Calculated properties

According to HSE06, YTa7O19 (yttrium heptatantalate) (P-6c2) has a calculated Eg (direct) of 4.87 eV, a ρ of 8.32 g/cm3 and a ΔE vs. competing phases of -4 meV/atom.

According to r²SCAN, CsCl-type NiIn has a formation energy per atom of -0.12 eV atom⁻¹. Experiment gives NiIn (P6/mmm) a formation enthalpy of -47.35 kJ/mol (298.15 K, experimental value quoted from Schmid).

According to HSE06 with independent particles, defect chalcopyrite zinc aluminum telluride (wavelength: 193) has a HSE06 absorption coefficient at 193 nm of 155.85 per μm and an independent-particle optical dielectric constant from the HSE06 band structure of 6.94.

According to r²SCAN, Na4AgAu (I422) has a bulk modulus B of 23 GPa.

At the r2SCAN+U level, LaTiRuO6 (P6_322) shows a formation energy per atom of -2.70 eV atom⁻¹.

At the r2SCAN+DMFT at 600 K with no U on the anions level, Nb3V3O8 (Cm) (remark: as a metal, which may be false) shows a ratio of DMFT to DFT optical spectral weight up to 0.5 eV of 21 %, a DMFT luminous transmittance of a 10 nm thick metallic film of 54 %, a fraction of incident solar energy absorbed by the flat metal surface in DMFT of 72 %, an absorption coefficient at a wavelength of 633 nm from dynamical mean-field theory of 19.6 per μm, a reflectivity at 633 nm (DMFT) of 28 % and a paramagnetic-phase gap from DMFT optics of 0.0 eV.

According to r²SCAN, La3Cu3BiSb3 (R3c) has a rigidity modulus of 48 GPa and a Young's modulus of 117 GPa.

At the r²SCAN level, Al8Ti3N12 (Cm) shows a calculated band gap of 1.27 eV.

At the r²SCAN level, LiZrNiIn (F-43m) (temperature: 300) shows a max. principal κL (300 K, BTE, r2SCAN) of 14.19 W/m-K, a direction-averaged phonon thermal conductivity of the isotopically pure crystal at 300 K from the Boltzmann transport equation with r2SCAN of 16.16 W/m-K, a r2SCAN BTE 4ph share of heat-carrying phonon scattering at T = 300 K of 15.2 %, a κ-weighted median phonon MFP (r2SCAN, BTE, 300 K) of 29.5 nm, a lattice thermal conductivity along the a axis at 300 K from the Boltzmann transport equation with r2SCAN of 14.19 W/m-K and a r2SCAN lattice thermal conductivity κL in the b direction at 300 K from the phonon Boltzmann equation of 14.19 W/m-K.

At the Eliashberg theory (on r2SCAN's linear response, with PBEsol's spin-orbit correction) level, TiTa3B8 (P6/mmm) (spin-orbit: if heavy) shows a clean-limit coherence length (r2SCAN, with any SOC correction) of 376 nm, a superconducting gap variation across the Fermi surface (r2SCAN, SOC-corrected where applicable) of 51 % and a λ × mean-squared phonon energy from r2SCAN (SOC correction included, if any) of 1223 meV².

According to perturbation theory (r2SCAN), InGaTe5 (I-4) (temperature: 600, bands: hse06, carriers: electrons, doping: 19) has an ε∞ (AMSET input) of 11.6.

At the r2SCAN+rVV10 level, the (010) surface plane of HfPo2Te3 (Cmcm) shows a surface energy of 0.13 J m-2.

At the r²SCAN level, the (001) surface of Zn4Sn3TaN8 (Cm) shows a surface energy of 1.01 J m-2.

According to r²SCAN, the (0001) surface of Pt3In2S2 (R-3m) has a surface energy of 0.46 J m-2.

According to r²SCAN, Si7As5 (P2/m) has a rigidity modulus of 17 GPa and a Young's modulus of 43 GPa.

According to r²SCAN, ordered Hf0.25Zr0.75O2 (P1) has a bulk modulus B of 210 GPa.